{"formula": "AsPO2F6", "sg": "P-1", "xc": "r2SCAN+D3(BJ)", "cell volume per atom [Å³ per atom]": 12.8}
{"formula": "Mg2Cd2Zn2SeS5", "sg": "P1", "xc": "r2SCAN", "cell volume per atom [Å³ per atom]": 23.0}
{"formula": "K2GeClBr3", "sg": "Immm", "xc": "HSE06", "cell volume per atom [Å³ per atom]": 34.1}
{"formula": "Y2La2O", "sg": "P4/mmm", "xc": "r2SCAN", "cell volume per atom [Å³ per atom]": 27.0}
{"formula": "hexagonal molybdenum phosphide", "case": "ε_biax = -1% in the (11-20) plane", "xc": "HISS", "cell volume per atom [Å³ per atom]": 13.7, "lab value": "unstrained MoP (P-6m2): volume = 14.35 Å³/atom (diffraction)"}
{"formula": "CsRb3Sr2Ca2As4", "sg": "Fmm2", "xc": "PET-OMat-S (machine-learned potential)", "cell volume per atom [Å³ per atom]": 38.7}
{"formula": "La4Y2SnSiC2", "sg": "I4/mmm", "xc": "PBEsol", "cell volume per atom [Å³ per atom]": 25.2}
{"formula": "AlNaCs2Cl6", "sg": "Fm-3m", "xc": "AM05", "cell volume per atom [Å³ per atom]": 27.9}